Computed values

* CoZnO$_2$ in P3m1, #156, magnetic ordering: ferromagnetic: PBE+U largest spin moment on one atom 2.615 μB
* Li$_3$BiFe$_2$O$_6$ in C2/m, #12: PBE+U largest spin moment on one atom 4.250 μB
* MnRu$_{11}$C$_4$ in Amm2, #38: DFT (PBE) largest spin moment on one atom 2.590 μB
* MnAs$_2$O$_6$ in P$\bar{3}$1m, #162: HSE06 hybrid DFT largest spin moment on one atom 4.633 μB
* Gd$_2$Ta$_2$O$_7$Cl$_2$ in C2/m, #12: PBE+U largest spin moment on one atom 6.840 μB
* YFeF$_6$ in P4$_2$/m, #84: r2SCAN meta-GGA largest spin moment on one atom 4.320 μB
* FeAs2O6 in Pmna: PBE+U largest spin moment on one atom 3.750 μB
* Rb$_3$VO$_3$ in P2$_1$/c, #14: PBE+U largest spin moment on one atom 1.790 μB
* NbCo$_2$Ni in Pmm2, #25: DFT (PBE) (remark: doubtful) largest spin moment on one atom 1.482 μB
* hcp Ni in P6$_3$/mmc, #194, alternating spin-up and spin-down (11$\bar{2}$0) planes: DFT (PBE) largest spin moment on one atom 0.177 μB, energy relative to the ferromagnetic start 56.27 meV per Ni atom [experiment: Ni (fcc, Fm-3m): ordered moment 0.6 μB (for Ni, 0 K, neutron diffraction)]
* VWO$_5$ in I4mm, #107, at p = 6 GPa: DFT (PBE) (remark: doubtful) largest spin moment on one atom 0.128 μB
* MnCr$_2$S$_4$ in C2/m, #12, +1.2% [010] uniaxial strain: DFT (PBEsol) largest spin moment on one atom 3.603 μB, energy relative to the unstrained cell 0.734 meV/atom, uniaxial stress, positive in tension 1.485 GPa [experiment: unstrained MnCr2S4 (Fd-3m): ordered moment 4.7 μB (powder, for Mn, 4.2 K, neutron diffraction)]
* Ag$_2$MnSnS$_4$ in I$\bar{4}$2m, #121: revPBE largest spin moment on one atom 4.070 μB
* Cr2Co21B6 in Fm-3m: DFT (PBE) largest spin moment on one atom 1.680 μB
* RbSrMnO3 in Cmce: PBE+U largest spin moment on one atom 3.820 μB
* GdGaO3 in R3c: DFT-LDA largest spin moment on one atom 6.893 μB
* BaCoF$_4$ in Cmc2$_1$, #36, +0.5% (001) biaxial strain: r2SCAN meta-GGA largest spin moment on one atom 2.767 μB, energy relative to the unstrained cell 0.088 meV/atom, mean in-plane stress, positive in tension 0.462 GPa [experiment: unstrained BaCoF4 (Cmc21): ordered moment 3.4 μB (for Co, 4.7 K)]
* Fe$_2$AsCl, 2D sheet: HSE06 hybrid DFT largest spin moment on one atom 3.019 μB
* Co$_3$Zn$_2$O$_8$ in P6$_3$mc, #186, +1% (0001) biaxial strain: DFT (PBEsol) largest spin moment on one atom 0.611 μB, energy relative to the unstrained cell 1.743 meV/atom, mean in-plane stress, positive in tension 3.390 GPa
* CaFeIn$_3$Ge in Cmcm, #63: DFT (PBE) largest spin moment on one atom 2.050 μB
* Ca6Mn2Sn7 in C2/m: DFT (PBE) largest spin moment on one atom 3.510 μB
* VSeTe, 2D sheet: DFT (PBE) largest spin moment on one atom 1.062 μB
* NiSnO$_3$ in R$\bar{3}$, #148: TASK largest spin moment on one atom 1.738 μB
* CuSn2ZnO4 in P4/nmm: PBE+D3(BJ) (remark: doubtful) largest spin moment on one atom 0.181 μB